Simulation summary

Task: estimate the SevenNet-0 (machine-learned potential) result for Cd5 Se7 Zn2 (space group No. 160).
Answer: elastic constant C44 12.40 GPa, isotropic Poisson ratio (VRH) 0.358, longitudinal wave speed cL in a polycrystal 3.548 km s⁻¹, polycrystalline transverse sound velocity 1.666 km s⁻¹ and Debye temperature derived from elastic moduli 183.7 K

Task: estimate the MACE-MPA-0 (machine-learned potential) result for C1 Fe1 Ga1 V1 (space group No. 186) (remark: without LO-TO splitting).
Answer: highest phonon wavenumber at q = 0 (without LO–TO splitting) 480 1/cm

Task: estimate the HSE06 result for NaAgZn2F6 (space group P4/mmm) (remark: doubtful).
Answer: reciprocal of the direction-averaged inverse hole effective mass 1.150 mₑ

Q: What does DSH give for C14H14B2N2O12Pt (space group No. 2) (at p = 4.5 GPa)?
A: The calculated Eg (direct) is 4.585 eV.

Q: What does HSE06 give for HgCdTeSe (space group P4/mmm)?
A: The density of states within about 0.2 eV of the Fermi energy is 0.225 states/eV per atom and the average band velocity magnitude at EF is 8.325 10⁵ m/s.

Q: What does vdW-DF2 give for Al2 Ga1 Ge1 Rh1 Sc3 Sn1 (space group No. 46)?
A: The density of states within about 0.4 eV of the Fermi energy is 0.382 states/eV per atom.

Q: What does r2SCAN give for PbSn2HgSe4 (space group Cmmm)?
A: The V/N is 26.8 Å3/atom.

Task: estimate the OFR2 result for CoPt6Fe5 (space group Cmmm).
Answer: magnetic moment 1.58 Bohr magnetons per atom

Q: What does r2SCAN give for Ga1 Ni1 Ta1 (space group No. 63) (under biaxial strain of -1% in the (010) plane)?
A: The V/N is 14.1 Å3/atom.

Q: What does vdW-DF-cx give for Hf4WS4Se6 (space group P3m1) (remark: doubtful: the average over energy may be far from the value at the Fermi level itself, and can even change the other way)?
A: The density of states within about 0.4 eV of the Fermi energy is 0.224 states/eV per atom.

Q: What does r2SCAN+D3(BJ) give for As4 Ca1 O8 Sr1 (space group No. 8)?
A: The V/N is 16.0 Å3/atom.

Task: estimate the PET-OMat-S (machine-learned potential) result for Cl3 Cs1 V1 (space group No. 194) (under biaxial strain of +1.5% in the (0001) plane, other dimensions fixed).
Answer: energy difference ΔE with respect to the unstrained lattice 1.162 meV per atom and ⟨σ∥⟩ (tension positive) 0.400 GPa

Task: estimate the PBEsol result for calcium-ferrite-type CaGa2O4 (space group No. 62).
Answer: enthalpy of formation -2.33 eV/atom

In experiments on La2 O7 Si2 (monoclinic, P21/c), the density is 4.85 g/cm³.
Task: estimate the r2SCAN result for La2 O7 Si2 (space group No. 227).
Answer: mass density 5.940 g/cm³, average distance from each atom to its closest neighbor 1.958 Å, lattice constant a 9.991 Å and ⟨d⟩ from the La site to its 2 NNs 2.163 Å

Q: What does LDA give for Al1 Cr1 (space group No. 129)?
A: The Debye temperature derived from elastic moduli is 645.1 K.

Task: estimate the r2SCAN result for Co1 F4 Ge1 (space group No. 15).
Answer: magnetic moment 0.50 Bohr magnetons per atom

Q: What does LDA give for S7 Se1 Sn2 Zr2 (space group No. 156)?
A: The reciprocal of the direction-averaged inverse hole effective mass is 0.562 mₑ.

Q: What does HSE06 give for F1 La1 O3 Sr2 (space group No. 129)?
A: The V/N is 19.4 Å3/atom.

Task: estimate the r2SCAN result for Ge1 O3 Sn1 (space group No. 221).
Answer: optical transition energy (median) 4.873 eV

Q: What does r2SCAN give for Ti4Te5S (space group C2/m)?
A: The density of states within about 0.2 eV of the Fermi energy is 0.418 states/eV per atom.

Task: estimate the PBEsol result for B2 C1 Pt2 Y1 (space group No. 139) ([001] axis strained uniaxially by +2%).
Answer: density of states within about 0.2 eV of the Fermi energy 0.372 states/eV per atom, energy difference ΔE with respect to the unstrained lattice 4.971 meV per atom and axial stress under uniaxial loading (tensile positive) 6.276 GPa

Q: What does r2SCAN give for SrCaMgPAs (space group Cmc21)?
A: The effective mass of electrons is 0.36 mₑ.

Task: estimate the HSE06+D3 result for O10 Rh1 Si4 (space group No. 130).
Answer: mass density 2.974 g/cm³, average distance from each atom to its closest neighbor 1.627 Å, lattice constant a 7.372 Å, cell length c 15.42 Å and ⟨d⟩ from the Rh site to its 4 NNs 1.861 Å

Q: What does optPBE-vdW give for Au2ScInS4 (space group P2221)?
A: The calculated Eg (direct) is 1.349 eV.

Task: estimate the r2SCAN result for In4 Ni2 Pt1 (space group No. 166) (uniaxially strained by +3% along [0001], zero transverse strain).
Answer: density of states within about 0.2 eV of the Fermi energy 0.524 states/eV per atom, energy difference ΔE with respect to the unstrained lattice 5.997 meV per atom and axial stress under uniaxial loading (tensile positive) 3.254 GPa

Q: What does PBEsol give for H6 K2 Li1 Mn1 (space group No. 164)?
A: The enthalpy of formation is -0.23 eV/atom.

Q: What does r2SCAN give for S2 Sc1 Sr1 (space group No. 74) (ordered, space group P-1)?
A: The enthalpy of formation is -2.16 eV/atom.

Q: What does GLLB-SC give for Mg2Cd8S6TeSe3 (space group Pm) (at 6 GPa)?
A: The reciprocal of the direction-averaged inverse hole effective mass is 0.552 mₑ.

Task: estimate the PBEsol result for Li1 Na1 Nb2 S4 (space group No. 164).
Answer: mass density 4.354 g/cm³, average distance from each atom to its closest neighbor 2.525 Å, lattice constant a 3.352 Å, cell length c 13.48 Å and ⟨d⟩ from the S site to its 6 NNs 2.570 Å

Q: What does revTPSS give for Pb2H3Br (space group P-3m1)?
A: The calculated band gap Eg is 0.00 eV.

In experiments on unstrained ZrS3 (P21/m), the hole mass is 0.49 m_e (along a, nano-ARPES).
Task: estimate the GFN1-xTB (tight binding) result for ZrS3 (space group P21/m) (+4.5% shear strain between [001] and [010]) (remark: doubtful: it relaxed to a cell whose proportions differ from the given one's by over 8%).
Answer: reciprocal of the direction-averaged inverse hole effective mass 1.377 mₑ, energy difference ΔE with respect to the unstrained lattice 4.165 meV per atom and tangential stress 1.534 GPa

Q: What does rev-vdW-DF2 give for Re2 S4 Te2 W1 (space group No. 156)?
A: The V/N is 21.2 Å3/atom.